{"formula": "In4Ga3AlN8", "sg": "Pm, No. 6", "xc": "AM05", "me* [mₑ]": 0.08}
{"formula": "VTe2", "case": "sheet, +1% biaxial strain in its plane", "xc": "PBEsol", "remark": "doubtful", "total magnetic moment per atom [μB/atom]": 0.23}
{"formula": "ZrTiNb2N4", "sg": "R3m, No. 160", "case": "biaxial ε∥ = +1%, (0001) plane", "xc": "PET-OMat-S (machine-learned potential)", "ΔE vs. the undeformed cell [meV/atom]": 2.054, "avg. in-plane stress (+ = tension) [GPa]": 3.015}
{"formula": "HGaO2", "sg": "P213", "xc": "LDA", "remark": "doubtful: it includes the strain energy of another functional's geometry", "relative energy vs. the Pmn21 polymorph [meV/atom]": 82.81}
{"formula": "Ga2B3N3As2", "sg": "Cm, No. 8", "case": "using the Ga2B3N3P2 cell parameters", "xc": "PBE", "mh* (harmonic average over directions) [mₑ]": 0.308}
{"formula": "Cd3SeTe2", "sg": "P3m1, No. 156", "case": "P = 6 GPa", "xc": "HSE06@PBE", "theoretical smallest valence-to-conduction band gap at the same k-point [eV]": 1.216}
{"formula": "GeSi2", "sg": "C2/m", "xc": "PET-MAD-S 1.6 (machine-learned potential)", "lowest optical phonon frequency at Γ (imaginary shown as negative) [1/cm]": 110.7}
{"formula": "alpha-elemental tin", "sg": "Fd-3m, No. 227", "case": "P = 0.5 GPa", "xc": "GFN1-xTB (tight binding)", "H − H(Pm-3m) [meV/atom]": 481.0}
{"formula": "Pt3NiGeSi3", "sg": "Pm, No. 6", "case": "+0.75% [001]/[010] shear strain", "xc": "MACE-MPA-0 (machine-learned potential)", "ΔE vs. the undeformed cell [meV/atom]": 0.164, "shear stress [GPa]": 0.467}
{"formula": "KLaTiO4", "sg": "P4/nmm", "xc": "HSE06", "theoretical band gap [eV]": 4.04, "measured": "band gap = 4.09 eV (powder)"}
{"formula": "PbCdSTe", "sg": "P4/mmm, No. 123", "case": "P = 1 GPa", "xc": "PBE", "average volume per atom [Å³/atom]": 28.0}
{"formula": "zinc telluride", "xc": "PBE+D3(BJ)", "theoretical band gap [eV]": 1.34, "measured": "band gap = 2.26 eV (cubic, 300 K)"}
{"formula": "Ti2PdZn", "sg": "P4/mmm, No. 123", "xc": "rVV10", "electronic density of states near the Fermi level (within about 0.4 eV) [states/eV per atom]": 1.172}
{"formula": "CaF2-type cobalt disilicide", "case": "uniaxial ε_[111] = +2%, ε⊥ = 0", "xc": "PBE", "mean NN distance [Å]": 2.332, "d_min(Co–first shell) [Å]": 2.332, "longest Co bond length in the first coordination shell [Å]": 2.347}
{"formula": "ZnIn2S4", "sg": "P63mc", "xc": "HSE06+D3(BJ)-ATM", "theoretical smallest valence-to-conduction band gap at the same k-point [eV]": 1.061, "measured": "band gap = 2.4 eV (hexagonal, powder, UV-vis diffuse reflectance)"}
{"formula": "ZnAl", "sg": "R-3m, No. 166", "case": "biaxial ε∥ = +3%, (0001) plane", "xc": "PET-OMAD-S (machine-learned potential)", "remark": "without LO-TO splitting", "highest optical phonon frequency at Γ [1/cm]": 300}